Computed values

Q: What does SCAN give for Bi2VAsO8 [I-4]?
A: The volume is 12.7 Å³ per atom.

Q: What does hybrid DFT (HSE06) give for Nb3TaMo4 [P4/mmm]?
A: The volume is 16.4 Å³ per atom.

Task: estimate the DFT (r2SCAN) result for CaCuZn2Se4 [I-42m] (under uniaxial strain of -1.2% in the [110] direction).
Answer: mean transverse strain 0.491 %

Q: What does PET-OMat-S (machine-learned potential) give for V3MoGe8 [Immm]?
A: The energy of formation is -0.12 eV per atom.

Q: What does TASK give for CdNb2O6 [C2/m] (biaxially strained by -3.6% in the (001) plane)?
A: The calculated band gap is 4.34 eV.

Task: estimate the DFT (PBEsol) result for CsCl-type PdCu.
Answer: volume 13.0 Å³ per atom
When PdCu (Pm-3m) is measured, the volume is 13.34 Å³/atom (diffraction).

Q: What does vdW-DF2 give for VSn2PtS8 [P2/m]?
A: The density of states within about 0.4 eV of the Fermi level is 0.308 states/eV per atom, the spin polarisation near the Fermi level is 57.80 % and the largest spin moment on one atom is 1.321 μB.

Task: estimate the vdW-DF-cx result for Sr2Ca2SbBiSe [I4mm].
Answer: calculated smallest direct gap 0.719 eV